First-principles data

1. Al2In3P2Sb3 (R3m): PET-OMAD-S (machine-learned potential) lowest optical phonon at the zone centre (negative if imaginary) 25.10 cm⁻¹
2. BiCdI6Rb (P312): GGA-PBEsol lowest optical phonon at the zone centre (negative if imaginary) 17.17 cm⁻¹, mean electronic relative permittivity 4.469, long-wavelength refractive index (mean over directions) 2.114, birefringence (extraordinary less ordinary index) -0.299
3. PSi (C2/m), +3% uniaxial strain along [010], other dimensions held: LC-ωPBE calculated smallest direct gap 5.755 eV; vs experiment: unstrained PSi (Cmc21): band gap 1.71 eV
4. KRhSe2 (R3m): PET-OMAD-S (machine-learned potential) bulk modulus 56 GPa
5. H6HgRuSr (R3m): r2SCAN+D3(BJ)+SOC (remark: doubtful) mean electron mass 1.99 m_e
6. Ge2PtSiSr (Fmm2): HSE volume 20 Å³/atom
7. PRhSr (P63/mmc): HISS+SOC density of states within about 0.2 eV of the Fermi level 0.775 states/eV per atom
8. CaAgSeBr (R-3m): HSE06+D3 lowest optical phonon at the zone centre (negative if imaginary) 35.76 cm⁻¹
9. CdKRbSe4Zn2 (Cm), on the lattice of KRbMgZn2Se4: r²SCAN calculated smallest direct gap 1.966 eV
10. BaTe3Zr (Cmmm): MACE-MPA-0 (machine-learned potential) (remark: without LO-TO splitting) top optical phonon 173 cm-1
11. Fe7NiN2 (I4/mmm): GGA-PBEsol net moment 1.6 μB/atom
12. AcBaGaO4 (I4mm): GGA-PBEsol calculated band gap 2.9 eV
13. I4KPbTl (Cm): PBE0 calculated band gap 3.7 eV
14. Cu3Ge (I4/mmm): HSE volume 13 Å³/atom
15. Pd5Se2Sn (I4/mmm): optB88-vdW density of states within about 0.2 eV of the Fermi level 0.419 states/eV per atom
16. CdCu2Se4Si (I-42m): BEEF-vdW (remark: doubtful: the gap is so narrow that the bands may be inverted) mean electron mass 0.05 m_e